First-principles data

Q: What does r2SCAN+rVV10 give for the neutral N vacancy (VN) (next to 3 Hf and 3 Zr) in ordered Hf$_{0.6}$Zr$_{0.4}$N in C2/m (30-atom host supercell, chemical potentials taken from the elemental phases) (remark: doubtful: it includes the strain energy of another functional's geometry)?
A: The formation energy is 3.8 eV.

Q: What does MACE-MPA-0+D3(BJ) (machine-learned potential) give for the neutral Ga vacancy (VGa) (site 2 of 4) in ordered GaTe$_{0.75}$Se$_{0.25}$ in P3m1 (32-atom host supercell, chemical potentials taken from the elemental phases) (remark: doubtful)?
A: The formation energy is 1.8 eV.

Task: estimate the PBE+D3(BJ) result for Sb incorporated on the Te sublattice (SbTe) in ordered GaTe$_{0.25}$Se$_{0.75}$ in P3m1 (1 out of 4).
Answer: substitution energy 1.1 eV

Q: What does GGA-PBEsol give for Ti2GeSi3 in C2?
A: The density of states within about 0.4 eV of the Fermi level is 0.353 states/eV per atom.

Q: What does PET-OMat-S (machine-learned potential) give for ordered Hf$_{0.75}$Zr$_{0.25}$ in P$\bar{6}$m2?
A: The elastic constant C44 is 45.81 GPa, the Poisson's ratio (Hill average) is 0.280, the longitudinal speed of sound in a polycrystal is 3.868 km/s, the transverse speed of sound in a polycrystal is 2.140 km/s and the elastic Debye temperature is 250.9 K.

Q: What does GGA-PBEsol give for CsMgCl3 in P63/mmc?
A: The formation energy is -2.0 eV/atom.

Task: estimate the rSCAN result for NbMoSe$_{4}$ in Pmma (remark: doubtful).
Answer: density of states within about 0.4 eV of the Fermi level 0.475 states/eV per atom

Task: estimate the revPBE result for Fe$_{5}$Co$_{2}$MnPtNi in Pm.
Answer: magnetic moment 2.2 μB/atom

Q: What does r2SCAN+D3(BJ) give for N incorporated on the O sublattice (NO) in tetragonal SnO (12.5% N substitution)?
A: The lattice constant a is 3.773 Å, the lattice constant c is 4.705 Å, the mean distance from the doped site to its 4 nearest neighbours is 2.163 Å and the change in volume per atom is -2.858 %.

Task: estimate the DFT-LDA result for BiVP$_{2}$Br$_{2}$ in Pm.
Answer: density of states within about 0.4 eV of the Fermi level 0.416 states/eV per atom and largest spin moment on one atom 0.000 μB

Task: estimate the rVV10 result for a (11$\bar{2}$0)-oriented surface of ordered Si$_{0.5}$Ge$_{0.25}$Sn$_{0.25}$ in P3m1 (film thickness: 4.1 Å, termination: H).
Answer: electron affinity 2.9 eV

Q: What does GGA-PBE give for a sheet of SnGe2S2Se3Te (remark: doubtful)?
A: The density of states within about 0.4 eV of the Fermi level is 0.244 states/eV per atom.

Task: estimate the GGA-PBE result for Ca substituting for Cd in Sr3CdF8 in Pm-3m (1 in 4).
Answer: substitution energy -5.3 eV

Task: estimate the GGA-PBE result for the neutral Ru vacancy (VRu) in RuCuAl$_{4}$ in P4/mmm (simulation box of 24 atoms).
Answer: density of states within about 0.4 eV of the Fermi level 0.422 states/eV per atom

Q: What does r²SCAN give for a (10$\bar{1}$0)-oriented surface of Pd$_{3}$PtTe$_{4}$ in P$\bar{3}$m1 (film 7.2 angstroms in thickness) (remark: doubtful: it includes the strain energy of another functional's geometry)?
A: The surface energy is 0.4 J/m2.

Q: What does GGA-PBE give for a (110)-oriented surface of ordered Mg$_{0.8}$Zn$_{0.2}$O in I4/m (film 18.9 angstroms in thickness)?
A: The electron affinity is 2.2 eV.

Task: estimate the GGA-PBEsol result for ordered Mg$_{0.5}$Cd$_{0.5}$Se$_{0.25}$Te$_{0.75}$ in Cm.
Answer: computed widest gap near the Fermi level 1.216 eV and computed gap between filled and empty levels 1.216 eV

Task: estimate the GGA-PBE result for a (110) film of InAs (about 11 Å thick).
Answer: computed smallest direct gap 0.677 eV

Task: estimate the GGA-PBE result for a neutral Al vacancy (next to 3 As and 1 Sb) in In3Al2As3Sb2 in Cm (30-atom cell).
Answer: mean outward shift of the defect site's first shell of neighbours -0.017 Å and largest shift of a host atom 0.398 Å

Q: What does GGA-PBE give for neutral Pt on the Ti site (PtTi) in TiPtSi in Pnma (24-atom host supercell, chemical potentials taken from the elemental phases)?
A: The formation energy is 1.9 eV.

Q: What does r²SCAN give for a (11$\bar{2}$0)-oriented surface of TaN in P$\bar{6}$m2 (film 4.4 angstroms in thickness)?
A: The density of states within about 0.2 eV of the Fermi level is 0.945 states/eV per atom.

Task: estimate the GGA-PBE result for the (10-10) surface of LiC6 in P6/mmm (7.5 Å film).
Answer: work function 5.5 eV

Q: What does DFT-LDA give for ordered Nb$_{0.8}$Ta$_{0.2}$N in Amm2?
A: The density of states within about 0.4 eV of the Fermi level is 0.122 states/eV per atom.

Task: estimate the HSEsol result for a two-dimensional (2D) nanosheet of 4H-SnS$_{2}$ in P6$_{3}$mc (number of layers: 3).
Answer: computed band gap 2.1 eV
In the lab, bulk SnS2 (4-layer polytype, P63mc) shows a band gap of 2.22 eV (optical absorption).